Simulation summary

Task: estimate the PET-MAD-S 1.6 (machine-learned potential) result for CsKNH5 [Cm, #8].
Answer: V/N 17.9 A^3/atom

Task: estimate the PET-MAD-S 1.6 (machine-learned potential) result for BaTa2Se5S [Cm, #8].
Answer: V/N 29.9 A^3/atom

Q: What does PET-OMAD-S (machine-learned potential) give for Hf3MoC2N2 [C2]?
A: The V/N is 11.4 A^3/atom.

Task: estimate the r2SCAN+D3(BJ) result for BaCaAuO2Cl [P2/m, #10].
Answer: V/N 22.0 A^3/atom

Task: estimate the rVV10 result for Ag2HfCl6 [P-31m].
Answer: V/N 25.6 A^3/atom

Task: estimate the GGA-PBEsol result for V8CrW3 [C2/m, #12].
Answer: V/N 13.5 A^3/atom

Q: What does r²SCAN give for EuRu2Si2 [I4/mmm, #139]?
A: The V/N is 17.4 A^3/atom.

Task: estimate the MEAM (force field) result for Mg3Y2 [P4/mmm, #123].
Answer: V/N 25.8 A^3/atom

Task: estimate the WC result for ordered Mg2Si0.25Ge0.75 [Pm-3m, #221].
Answer: V/N 21.4 A^3/atom

Q: What does rev-vdW-DF2 give for W2Ru4IrPt [Amm2, #38]?
A: The V/N is 14.3 A^3/atom.

Task: estimate the r²SCAN result for Pd2P [Fm-3m, #225].
Answer: V/N 15.3 A^3/atom

Task: estimate the MACE-MPA-0 (machine-learned potential) result for BeZnSeTe [P3m1, #156].
Answer: V/N 23.3 A^3/atom

Q: What does GGA-PBEsol give for Ba2Mg2As2O [I4/mmm]?
A: The V/N is 23.2 A^3/atom.

Experimentally, CrN (Fm-3m) has a volume of 8.92 Å³/atom (diffraction).
Q: What does PET-OMat-S (machine-learned potential) give for rock-salt CrN [Fm-3m] (remark: not the ground state)?
A: The V/N is 8.8 A^3/atom.

Q: What does GGA-PBEsol give for TiTaMo2 [Cmcm, #63]?
A: The V/N is 15.8 A^3/atom.

Q: What does PET-OMAD-S+D3(BJ) (machine-learned potential) give for Ga2AlB2P5 [Cm, #8]?
A: The V/N is 15.8 A^3/atom.

Q: What does r²SCAN give for TiNb2V [F-43m, #216] (remark: doubtful: a missing or small moment may come from starting with too little spin, or none)?
A: The V/N is 16.6 A^3/atom.

Q: What does HSE03+SOC give for Sr3CaZr4N8 [C2/m, #12]?
A: The V/N is 14.2 A^3/atom.

Q: What does rigid-ion Morse (force field) give for ZrTiSi2O8 [I-4]?
A: The V/N is 10.0 A^3/atom.

Q: What does GGA-PBEsol give for Zr2PtGa2 [P4/mbm, #127]?
A: The V/N is 17.4 A^3/atom.

Q: What does PET-OMat-S (machine-learned potential) give for Ag5ZnAs [P4/mmm, #123]?
A: The V/N is 18.8 A^3/atom.

Q: What does GGA-PBEsol give for HfMoN2 [Pnma]?
A: The V/N is 10.6 A^3/atom.

Task: estimate the GGA-PBEsol result for NaBi3O4Br2 [Amm2, #38].
Answer: V/N 19.2 A^3/atom

Task: estimate the r²SCAN result for Sr2CuGe2 [C2/m, #12].
Answer: V/N 25.3 A^3/atom

Q: What does r²SCAN give for BaAgSi [P63/mmc, #194]?
A: The V/N is 28.1 A^3/atom.

Task: estimate the GGA-PBEsol result for HfCrN [P4/nmm, #129].
Answer: V/N 11.6 A^3/atom

When Au3Cu (Pm-3m) is measured, the volume is 15.76 Å³/atom (diffraction).
Q: What does r²SCAN give for Au3Cu [P63/mmc, #194]?
A: The V/N is 16.2 A^3/atom.

Task: estimate the GGA-PBEsol result for Zr2VCN2 [Imm2, #44].
Answer: V/N 11.1 A^3/atom

Task: estimate the GGA-PBEsol result for BaAu2Sn [R-3m, #166].
Answer: V/N 26.9 A^3/atom

Task: estimate the SevenNet-0 (machine-learned potential) result for La4Au6CuAgAl8 [I-42m].
Answer: V/N 20.8 A^3/atom

Q: What does SevenNet-l3i5 (machine-learned potential) give for Hf3RhCo2 [Cmmm, #65]?
A: The V/N is 16.3 A^3/atom.

Task: estimate the GGA-PBEsol result for IrNiCu2Ag3 [Cm, #8].
Answer: V/N 13.9 A^3/atom